Task: estimate the RPBE result for a (110)-oriented surface of V₄ZnGe₂Si [I4/mcm].
Answer: RPBE adsorption energy of H -0.92 eV, RPBE adsorption energy of N -2.30 eV and RPBE adsorption energy difference E_ads(H) − E_ads(N) 1.38 eV

Task: estimate the PBEsol Born-Oppenheimer dynamics with relativistic knock-on kinematics result for GaAs (Tl knock-on, strain +2%).
Answer: electron threshold energy for knock-on displacement 477 keV

Task: estimate the r2SCAN+rVV10 result for the (001) surface of BaLaRh2Si2 [Pmma].
Answer: surface energy per unit area 0.38 J m⁻²

Task: estimate the PBE result for BaTh₂RhIr₂ [Cmcm].
Answer: volume 25.7 Å3/atom

Q: What does r2SCAN give for the (001) surface of Ba2Pd2P2H [P21]?
A: The surface energy per unit area is 0.64 J m⁻².

Task: estimate the r2SCAN result for a (10-17)-oriented surface of Nd₃YTi₄O₁₄ [R-3m].
Answer: surface energy per unit area 1.17 J m⁻²

Task: estimate the r2SCAN result for BaZn₄O₅ [Cmmm].
Answer: volume 12.5 Å3/atom

Q: What does HSE06 with PBEsol spin-orbit and vibrational shifts give for CuGaO₂ (dopant: Mg, doping density: 10^19.7/cm³, growth: 650 °C at anion share 0.6 and Cu share 1)?
A: The acceptor ionisation energy is 0.452 eV.

Experimentally, CsPb2Cl5 (I4/mcm) has an optical gap of 4.27 eV (from a direct Tauc plot, at an unstated temperature, by optical absorption, on a thin single-crystal plate).
Task: estimate the HSE06 result for tetragonal CsPb₂Cl₅ [I4/mcm].
Answer: theoretical band gap 4.82 eV

Task: estimate the r2SCAN result for Sc3Os3GeSi2 [P-62m].
Answer: calculated density 9.82 g cm⁻³, formation energy ΔE_cp relative to the most competing phases 119 meV/atom, cohesive energy 6.23 eV per atom and Fermi-level density of states 0.22 per eV per atom

Task: estimate the r2SCAN+rVV10 result for the (001) surface of Ce2ReN3 [Immm].
Answer: surface energy per unit area 1.75 J m⁻²

Task: estimate the r2SCAN+rVV10 result for ZnMo₃S₄ [P1].
Answer: calculated density 5.72 g cm⁻³, formation energy ΔE_cp relative to the most competing phases 23 meV/atom and cohesive energy 4.78 eV per atom

Task: estimate the r2SCAN result for PtBeSi [Pnma].
Answer: volume 12.6 Å3/atom

Q: What does r2SCAN+rVV10 give for NbRh3 [Pm-3m]?
A: The magnetic moment is 0.00 Bohr magnetons per atom.

In the lab, PrAlO3 (R-3c) shows a volume of 10.78 Å³/atom (diffraction).
Q: What does r2SCAN give for praseodymium aluminate (PrAlO₃) [R-3c]?
A: The volume is 10.7 Å3/atom.

Q: What does optB86b-vdW give for 1T-zirconium ditelluride [P-3m1]?
A: The theoretical band gap is 0.00 eV.

Q: What does our DFT code (PBEsol) give for HfO2: monoclinic HfO2 with 3 C and 1 Ti added, and 1 Hf and 1 O removed, in charge state +2, structure 63a1a3?
A: The E − E_start is -1.73 eV.

Task: estimate the r2SCAN result for Si: silicon with 1 N and 1 H added, and 3 Si removed, in charge state −2, structure 40558a.
Answer: E − E_start -1.94 eV

Q: What does PBEsol give for Tl-doped Cu (dilute limit, −1.5 GPa, 230 °C) (remark: positive pressure is hydrostatic tension)?
A: The binding energy of a vacancy to the solute is 0.418 eV and the solute relaxation volume (ΔV_rel) is 11.5 Å³.

Q: What does r2SCAN+rVV10 give for ScSiCl [P4/nmm]?
A: The magnetic moment is 0.00 Bohr magnetons per atom.

Q: What does VASP (LDA) give for 30 nm of Ge with 4×10²⁰ cm⁻³ Ga on 1×10¹⁷ cm⁻³ P, after 0.006 s at 850 °C?
A: The surface concentration of electrically active dopant is 38.1 10¹⁹ cm⁻³.

Task: estimate the PBE result for Pt2Be [I4/mmm].
Answer: magnetic moment 0.00 Bohr magnetons per atom

Experiment gives Li2SO4 (β, P21/c) a formation enthalpy of -343.33 kcal/mol.
Task: estimate the r2SCAN result for lithium sulphate (Li₂SO₄) [Cmcm].
Answer: formation energy per atom -2.01 eV per atom

Task: estimate the r2SCAN+rVV10 result for AuInCl₆ [C2] (without spin polarization).
Answer: calculated density 4.17 g cm⁻³ and cohesive energy 2.71 eV per atom

Q: What does RPBE give for Cu3Pt/Ir(111), 25 °C, 1000 Pa?
A: The minimum energy change for swapping with a second-layer atom is 0.92 eV and the activation energy for O + H is 0.91 eV.

Q: What does our DFT code (PBE) give for Pt3Sn/Ru/Pt(111) at −1% strain, 150 °C?
A: The minimum energy change for swapping with a second-layer atom is 0.55 eV, the ΔE_ads(CO) is -1.11 eV and the ν(C–O) of atop CO is 2056 1/cm.

Task: estimate the r2SCAN+rVV10 result for a (0001)-oriented surface of TlZrTe₂ [R-3m].
Answer: surface energy per unit area 0.35 J m⁻²

Q: What does r2SCAN give for neutral V_Zn in 2H-zinc sulphide (Zn-rich growth conditions)?
A: The formation enthalpy is 4.59 eV.

Task: estimate the r2SCAN result for Na3ScV2O8 [P-3m1].
Answer: calculated density 3.06 g cm⁻³ and cohesive energy 5.50 eV per atom

Q: What does r2SCAN+rVV10 give for the (010) surface of BaTiO3 [Cmcm]?
A: The surface energy per unit area is 0.54 J m⁻².

Q: What does r2SCAN give for Ba3TiO5 [I4/mcm]?
A: The calculated density is 5.64 g cm⁻³, the formation energy ΔE_cp relative to the most competing phases is -7 meV/atom and the cohesive energy is 5.95 eV per atom.

Q: What does r2SCAN give for Cu₃GeS₃Br [Pm]?
A: The formation energy per atom is -0.39 eV per atom.